Computed values

Task: estimate the r²SCAN+D3(BJ) result for S in P$\bar{1}$.
Answer: computed band gap E$_{g}$ 2.49 eV
In the lab, S (native sulfur, Fddd) shows a band gap of 2.6 eV (approximate).

Q: What does AM05 give for B2 Ga1 La1 O6 in R$\bar{3}$ (at the lattice parameters of YGaB$_{2}$O$_{6}$)?
A: The computed band gap E$_{g}$ is 4.74 eV.

Task: estimate the DFT-HSE06 result for the calcium manganese selenide Ca$_{2}$MnSe$_{3}$ in Cmcm (NM calculation).
Answer: computed band gap E$_{g}$ 0.00 eV

Q: What does TASK give for Al2 O6 Te1 in P$\bar{3}$1m?
A: The computed band gap E$_{g}$ is 3.36 eV.

Q: What does DFT-PBEsol give for the scandium tantalum oxide ScTaO$_{4}$ in P2$_{1}$ (under +4.5% shear between [100] and [010])?
A: The computed band gap E$_{g}$ is 3.15 eV.

Task: estimate the DFT-PBEsol result for Ca3WO6 in P21/c (+1.5% biaxial strain in the (100) plane, other dimensions held).
Answer: computed band gap E$_{g}$ 3.12 eV
In the lab, unstrained Ca3WO6 (P21/c) shows a band gap of 3.6 eV (powder, diffuse reflectance).

Task: estimate the TASK result for beta-SnS (uniaxially strained by +0.8% along [010]).
Answer: computed band gap E$_{g}$ 0.81 eV
In the lab, unstrained SnS (alpha-SnS, orthorhombic Pnma) shows a band gap of 1.05 eV.

Task: estimate the DFT-PBEsol result for B19 VPt in Pmma (+3.6% uniaxial strain along [100], other dimensions held).
Answer: computed band gap E$_{g}$ 0.00 eV

Task: estimate the DD-PBE0 result for alpha-CF$_{4}$ (external pressure of 0.5 GPa).
Answer: computed band gap E$_{g}$ 17.22 eV

Q: What does B3PW91 give for Ge1 Hf2 O8 Sn1 in I$\bar{4}$m2?
A: The computed band gap E$_{g}$ is 5.25 eV.

Q: What does LDA (VWN) give for TiIrGe in P-62m?
A: The computed band gap E$_{g}$ is 0.00 eV.
Measurements on TiIrGe (Pnma) find a band gap of 0 eV (a metal, no gap).

Task: estimate the GW (G0W0 from PBEsol) result for Ag1 Al2 Li1 Se8 Sn2 in Imm2 (uniaxially strained by +0.5% along [001]).
Answer: computed band gap E$_{g}$ 0.59 eV

Q: What does DFT-HSE06 give for the Au-In compound AuIn in Pnma (uniaxially strained by +2.4% along [100])?
A: The computed band gap E$_{g}$ is 0.00 eV.
Measurements on unstrained AuIn (phase not stated) find a band gap of 0 eV (a metal, no gap).

Q: What does M06-SX give for Cd2 Pb4 S1 Se4 Te1 in C2 (under biaxial strain of +1.6% in the (100) plane, other dimensions fixed)?
A: The computed band gap E$_{g}$ is 1.06 eV.

Task: estimate the DFT-PBEsol result for Al3 B1 N1 P3 in Cm (+1% (010) biaxial strain).
Answer: computed band gap E$_{g}$ 0.00 eV

Task: estimate the HISS result for the U-In compound UIn$_{3}$ in Pm$\bar{3}$m (remark: not the ground state).
Answer: computed band gap E$_{g}$ 0.00 eV
Experiment gives UIn3 (Pm-3m) a band gap of 0 eV (a metal, no gap).

Q: What does DFT-HSE06 give for the Sr-Mn-Al compound SrMnAl$_{6}$ in P4/mmm?
A: The computed band gap E$_{g}$ is 0.00 eV.

Q: What does PBEsol+DMFT give for C$_{12}$H$_{10}$CuN$_{12}$ in P$\bar{1}$ (+0.75% (001) biaxial strain)?
A: The computed band gap E$_{g}$ is 2.23 eV.

Q: What does SCAN give for the Hf-Rh-Au-Al compound Hf$_{3}$Rh$_{2}$AuAl$_{3}$ in P$\bar{6}$2m?
A: The computed band gap E$_{g}$ is 0.00 eV.

Task: estimate the DFT-HSE06 result for Sr2AuSn in Amm2 (on the lattice of Sr2AuAl).
Answer: computed band gap E$_{g}$ 0.00 eV

Q: What does PBEsol+DMFT give for the Co-Pd-Ni compound Co$_{3}$Pd$_{2}$Ni$_{3}$ in P3m1?
A: The computed band gap E$_{g}$ is 0.00 eV.

Q: What does mBJ give for the barium calcium selenide BaCa$_{3}$Se$_{4}$ in Cmmm?
A: The computed band gap E$_{g}$ is 2.79 eV.

Q: What does DFT-HSE06 give for the Co-Ni-Cu compound Co$_{2}$Ni$_{2}$Cu$_{3}$ in Imm2 (external pressure of 4 GPa)?
A: The computed band gap E$_{g}$ is 0.00 eV.

Q: What does MN12-SX give for the Y-Pt compound YPt$_{7}$ in Fm$\bar{3}$m (at the lattice parameters of ScPt$_{7}$)?
A: The computed band gap E$_{g}$ is 0.00 eV.